DFT results

potassium tetrafluoroindate [I4/mcm]; PBE; enthalpy of formation: -2.6 eV per atom
GdIr2P2 [P3221]; PBE+U; enthalpy of formation: -0.9 eV per atom
ThIrCd [P-62m]; MACE-MPA-0 (machine-learned potential); enthalpy of formation: -0.6 eV per atom
YZr3 [Pm-3m]; r2SCAN; enthalpy of formation: 0.2 eV per atom
Pb2MnS3 [C2/m]; PBEsol; enthalpy of formation: -0.5 eV per atom
InCu2AuSn2 [I4mm]; PBEsol; enthalpy of formation: 0.0 eV per atom
La2YAlO6 [Amm2]; PBEsol; enthalpy of formation: -3.4 eV per atom
lithium bismuthate [R-3c]; PBE; enthalpy of formation: -1.2 eV per atom
Sb2S3 [Pnma]; LDA (remark: doubtful: it includes the strain energy of another functional's geometry); enthalpy of formation: -0.4 eV per atom; vs measured: formation enthalpy -36 kcal/mol, or -0.312 eV/atom (298 K)
Sr2SeSO2 [R3m]; SevenNet-l3i5 (machine-learned potential); enthalpy of formation: -1.7 eV per atom
TbGdNi2B8 [I4/mmm]; PBE+U; enthalpy of formation: -0.6 eV per atom
GaSb [I-4m2]; LDA; enthalpy of formation: 0.0 eV per atom; vs measured: GaSb (F-43m): formation enthalpy -41.9 kJ/mol, or -0.217 eV per atom